* α-tin monosulfide in Pnma, -0.75% isotropic strain within the (001) plane: MS1 (remark: doubtful: the cell may not be fully relaxed) atomic volume 25.2 Å3/atom; vs measured: unstrained SnS (Pnma): volume = 24.19 Å³/atom (diffraction)
* RhAuCuZn in Pmmm: SevenNet-l3i5 (machine-learned potential) atomic volume 14.6 Å3/atom
* Mo$_{2}$SSe$_{2}$Te in Pm, +1% isotropic strain within the (001) plane: HSE06+D3 atomic volume 21.0 Å3/atom
* RbVN$_{2}$ in Fd-3m: rev-vdW-DF2 atomic volume 17.8 Å3/atom
* ordered Al$_{0.5}$In$_{0.5}$Te in I222: HISS atomic volume 30.8 Å3/atom
* ordered Ba$_{0.8}$Ca$_{0.2}$Te in R-3m: DFT-LDA atomic volume 38.3 Å3/atom
* Ga$_{2}$Se$_{2}$Te in I4$_{1}$md, [001] axis strained uniaxially by -1%: AM05 atomic volume 28.8 Å3/atom; vs measured: unstrained Ga2Se2Te (I41md): volume = 28.26 Å³/atom (diffraction)
* BaWSe$_{4}$ in I4$_{1}$/a: DFT-LDA atomic volume 30.0 Å3/atom
* B19 MoRh in Pmma: optB88-vdW atomic volume 14.7 Å3/atom
* stannite Cu2HgGeS4 in I-42m, +0.5% biaxial strain in the (110) plane: HSE06 hybrid DFT atomic volume 20.3 Å3/atom; vs measured: unstrained Cu2HgGeS4 (I-42m): volume = 19.84 Å³/atom (diffraction)
* Li$_{4}$Ag$_{4}$Se$_{3}$S in Cm: vdW-DF-C09 atomic volume 19.4 Å3/atom
* InAl$_{2}$BP$_{4}$ in R3m: MACE-MPA-0 (machine-learned potential) atomic volume 19.9 Å3/atom
* AlBiO$_{2}$ in C2/m: DFT (PBEsol) atomic volume 13.6 Å3/atom
* NiGaO$_{3}$ in P6$_{3}$/mmc, -1% isotropic strain within the (11-20) plane: SevenNet-0 (machine-learned potential) atomic volume 10.3 Å3/atom
* PbTi$_{4}$O$_{9}$ in C2: HSE06 hybrid DFT atomic volume 13.8 Å3/atom
* ZrV3B4 in Pmm2: PET-OMat-S (machine-learned potential) atomic volume 10.3 Å3/atom
* FrPtH$_{2}$ in Cmcm: r2SCAN-L atomic volume 23.1 Å3/atom
* cubic BAs in F-43m, +3% uniaxial strain along [001]: DFT-LDA atomic volume 13.5 Å3/atom; vs measured: unstrained BAs (F-43m): volume = 13.63 Å³/atom (diffraction)
* Rb2MnF5Br in I4mm: DFT (PBEsol) atomic volume 19.5 Å3/atom
* YAuZnAl$_{2}$ in I4mm: r2SCAN meta-GGA atomic volume 18.9 Å3/atom
* ordered Mg$_{0.5}$Zn$_{0.5}$Lu in Fm-3m: MS0 atomic volume 22.4 Å3/atom
* Zr$_{3}$S$_{2}$Se$_{4}$ in R3, at a pressure of 1.5 GPa: GFN1-xTB (tight binding) (remark: doubtful: it relaxed to a cell whose proportions differ from the given one's by over 8%) atomic volume 22.7 Å3/atom
* ZnCuSnSiAs4 in I-4: r2SCAN meta-GGA atomic volume 22.6 Å3/atom
* ZrNb$_{3}$C$_{4}$ in Cmmm: SOGGA atomic volume 11.3 Å3/atom